First-principles data

Compound	Space group	Functional	Calculated energy band gap [eV]	measured
Ni5Pt3	Cmmm	r2SCAN	0.00	-
LiO2	P21/c	HSE06	1.70	-
cubic double perovskite Ba2BiSbO6	-	GW (G₀W₀@r2SCAN)	3.15	-
Sr3Y(BO3)3	R-3	HSE06	6.44	-
Ca2MnN3	P-1	HSE06	1.69	-
Co3Pa(BO3)4	C2	HSE06	2.01	-
Y3BSe6	Cmc21	r2SCAN+rVV10	1.85	-
MnRuAs2	Pmn21	HSE06	0.00	-
Sr2Sb2O7 weberite	-	HSE06	3.34	band gap = 4.0 eV (weberite)
apatite-type Ba2La3Si3O12F	-	HSE06	6.68	-
CrV16O41	Pmm2	HSE06	0.53	-
K3YF6	P21/c	r2SCAN	7.41	-
YTi2CoIr	I4mm	r2SCAN	0.00	-
ZnSc2S4 thiospinel	-	HSE06	1.57	band gap = 2.1 eV (powder, 300 K, optical)
CrCoP	Pnma	HSE06	0.00	-
K2PaSe3	C2/m	HSE06	2.52	-
ThRu2Ge2	I4/mmm	HSE06	0.00	-
Pd3CrS4	P-43m	HSE06	0.00	-
C9H9F3N4O4	P-1	HSE06	4.34	-
Ba2PdBi3	Pmm2	r2SCAN+rVV10	0.00	-
K2MgSiTe4	I-42m	HSE06	1.97	-
Sb	I41/amd	r2SCAN+rVV10	0.00	Sb (amorphous): band gap = 0.1 eV
HgI2-type ZnCl2	-	HSE06	5.40	-
8H polytype of CdI2	P3m1	HSE06	3.23	CdI2 (P63mc): band gap = 3.47 eV (an indirect gap, at an unstated temperature, from the absorption edge)
CaRh2In2	P4/mbm	r2SCAN	0.00	-
BiFeVO5	P-1	HSE06	2.16	-
C6H4CoN4O2	P212121	HSE06	3.79	-
Ba2YV3O8	Pmmm	HSE06	0.96	-
Sr2(CN2)Cl2	C2/m	GW (G₀W₀@r2SCAN)	6.58	-
Rb5YO4	Pmmn	HSE06	3.17	-
HfCo4Cu	F-43m	r2SCAN	0.00	-
InAlMoO6	P42nm	HSE06	2.53	-